Simulation summary

a (100)-oriented WCrB2 surface in I4_1md (7.5 Å film) was studied in GGA-PBEsol, where its average nearest-neighbor distance equals 1.992 Å, its slab thickness between the outermost nuclei equals 6.033 Å and its minimum interatomic distance equals 1.744 Å.
Within r2SCAN+rVV10, a neutral Br self-interstitial in SrClBr in P4/nmm (24-atom cell) is found to have a calculated widest band gap in the vicinity of the Fermi level of 4.613 eV and a calculated HOMO-LUMO energy gap ΔE_HL of 0.000 eV.
Within rVV10, VNi2Te3 in P21/m (remark: without LO-TO splitting) is found to have a highest-frequency Γ mode without LO–TO splitting of 261 cm⁻¹.
Hf2Se3 in C2/c was studied in GGA-PBEsol, where its DOS within ~0.2 eV of E_F equals 0.436 states/eV per atom, its polycrystalline shear modulus in the Voigt-Reuss-Hill approximation equals 50.08 GPa, its Young's modulus (Voigt–Reuss–Hill average) equals 126.0 GPa, its isotropic Poisson ratio (VRH) equals 0.258, its aggregate compressional wave velocity V_P equals 4.097 km s⁻¹ and its v_t (polycrystal) equals 2.339 km s⁻¹.
La3Au8Al3 in P-1 was studied in GGA-PBEsol, where its DOS within ~0.4 eV of E_F equals 0.513 states/eV per atom.
Within r2SCAN+D3(BJ)-ATM, Au at the Ti position in tetragonal STO in I4/mcm (1 in 8) is found to have a ΔE_sub of 11.59 eV.
A neutral Ni-on-Ag antisite in Ni4AgAl5 in P4/mmm (40-atom cell) was studied in r²SCAN, where its DOS within ~0.4 eV of E_F equals 0.365 states/eV per atom.
Within GGA-PBEsol, Sc3CoAl3Sn2 in P-62m (remark: without LO-TO splitting) is found to have a highest-frequency Γ mode without LO–TO splitting of 373 cm⁻¹.
Within r²SCAN, a neutral Be vacancy defect in RbBe4As3 in P4/mmm (32-atom cell) is found to have an average outward relaxation of the first-neighbor shell around the defect of -0.025 Å and a largest displacement magnitude among host-lattice atoms of 0.105 Å.
Within vdW-DF-cx, La2Pt3AgSi4 in P-4m2 is found to have a DOS within ~0.4 eV of E_F of 0.438 states/eV per atom, a polycrystalline shear modulus in the Voigt-Reuss-Hill approximation of 66.07 GPa, a Young's modulus (Voigt–Reuss–Hill average) of 172.0 GPa, a C11 of 236.2 GPa, a C12 of 77.91 GPa and a C13 of 113.2 GPa.
Within HSE, a (110)-oriented Nb8Ir surface in I4/mmm (6.8 Å film) is found to have a DOS within ~0.2 eV of E_F of 0.769 states/eV per atom.
Fe at the vanadium position (site 1 of 3) in TiV3O8 in P1 (1 in 9) was studied in r²SCAN, where its lattice parameter a equals 3.665 Å, its unit-cell parameter b equals 6.332 Å, its lattice parameter c equals 6.491 Å, its mean distance between the dopant and its 6 nearest neighbours equals 2.004 Å and its volume change per atom equals 0.651 %.
Pb substituting for Nb (site 1 of 2) in NbS3-I in P-1 (1 in 8) was studied in r2SCAN+D3(BJ), where its ΔE_sub equals 3.58 eV.
Within PBEsol+U, a neutral Li vacancy defect in Li2InAlSe4 in I-42m (40-atom cell) is found to have a net spin magnetisation per cell of 0.998 μ_B and a highest spin magnetic moment among all atomic sites of 0.103 μ_B.
Within SOGGA, LaZn4Ga2 in P2/m is found to have a DOS within ~0.4 eV of E_F of 0.318 states/eV per atom.
A neutral Pt-on-Ga antisite in Pt2NiGa in P4/mmm (32-atom cell) was studied in LDA, where its DOS within ~0.4 eV of E_F equals 1.002 states/eV per atom, its near-E_F spin polarization equals -0.35 %, its net spin magnetisation per cell equals 0.122 μ_B and its highest spin magnetic moment among all atomic sites equals 0.011 μ_B.
Within HSE, Ba2PdZn4Ge3 in C222 is found to have a DOS within ~0.4 eV of E_F of 0.209 states/eV per atom.
Cu2Ga6AsP3Te4 in Fmm2 was studied in PET-MAD-S 1.6+D3(BJ) (machine-learned potential), where its polycrystalline shear modulus in the Voigt-Reuss-Hill approximation equals 35.52 GPa, its Young's modulus (Voigt–Reuss–Hill average) equals 89.92 GPa, its maximum phonon frequency at Γ (simulation cell) equals 347.4 cm⁻¹, its ΔH_mix relative to CuGa3As2Te2 (P-4m2) and CuGa3P2Te2 (P-4m2) equals 1.530 meV atom⁻¹, its isotropic Poisson ratio (VRH) equals 0.266 and its aggregate compressional wave velocity V_P equals 4.543 km s⁻¹.
A neutral Cr vacancy defect (next to 8 Cr) in VCr5 in Cmmm (24-atom cell, V-rich) was studied in GGA-PBEsol, where its E_f equals 3.51 eV.
Within vdW-DF, Sr substituting for La (3-fold site) in La7Pt2Te2 in Imm2 (1 in 21) is found to have a DOS within ~0.4 eV of E_F of 1.097 states/eV per atom.
W substituting for V in VPt7Ge2 in I4/mmm (1 in 5) was studied in GGA-PBEsol, where its DOS within ~0.4 eV of E_F equals 0.560 states/eV per atom, its near-E_F spin polarization equals 18.47 %, its net spin magnetisation per cell equals 4.29 μ_B and its highest spin magnetic moment among all atomic sites equals 0.987 μ_B.
A neutral Cl self-interstitial in TlHgInCl6 in P312 (27-atom cell) was studied in PBEsol+SOC, where its net spin magnetisation per cell equals 1 μ_B, its highest spin magnetic moment among all atomic sites equals 0.465 μ_B and its magnitude of the largest atomic orbital magnetic moment equals 0.017 μ_B.
EuCo2Si2 in I4/mmm was studied in HSE12, where its DOS within ~0.4 eV of E_F equals 0.231 states/eV per atom, its near-E_F spin polarization equals 13.12 % and its highest spin magnetic moment among all atomic sites equals 6.948 μ_B.
Within HSE, a (100)-oriented Fe3Ni2 surface in Pmna (4.0 Å film) (remark: doubtful: the cells may be in different spin or electronic states, so their differences needn't come from the stated change) is found to have a magnetic moment per atom of 2.12 μ_B/atom.
Within PET-OMat-S (machine-learned potential), Hf2VC3 in P-3m1 is found to have a C44 of 190.0 GPa, an isotropic Poisson ratio (VRH) of 0.215, an aggregate compressional wave velocity V_P of 6.649 km s⁻¹, a v_t (polycrystal) of 4.004 km s⁻¹ and a Debye temperature from elastic wave velocities of 587.4 K.
a (10-10)-oriented strontium zinc oxide surface in P3_121 (6.5 Å film) was studied in r2SCAN+D3(BJ), where its calculated electronic band gap equals 2.44 eV. Experiment gives SrZnO2 (Pnma) a band gap of 3.95 eV (nanostructure, optical absorption edge).
MgCu3Ga2 in P63/mmc was studied in LDA, where its DOS within ~0.4 eV of E_F equals 0.278 states/eV per atom.
Within PBEsol+D3, a (100)-oriented Al5P2AsSb2 surface in Imm2 (6.1 Å film) (remark: doubtful: the gap is so narrow that the bands may be crossed or inverted) is found to have a calculated E_g (direct) of 0.279 eV.
Within GGA-PBEsol, the (100) surface of Mg6RhAg in I4/mmm (4.6 Å film) is found to have a DOS within ~0.2 eV of E_F of 0.690 states/eV per atom.
Within LDA, indium monosulfide in Pnnm is found to have a calculated widest band gap in the vicinity of the Fermi level of 1.241 eV and a calculated HOMO-LUMO energy gap ΔE_HL of 1.241 eV. In the lab, InS (Pnnm) shows a band gap of 2.07 eV (β, orthorhombic, indirect).
a (100)-oriented VCoGe surface in Pnma (14.9 Å film) was studied in r2SCAN+rVV10, where its DOS within ~0.2 eV of E_F equals 0.576 states/eV per atom.
Sr2TaN3 in C2/c was studied in HSE, where its mean atomic volume equals 17.8 Å^3/atom. Experiment gives it a volume of 17.68 Å³/atom (diffraction).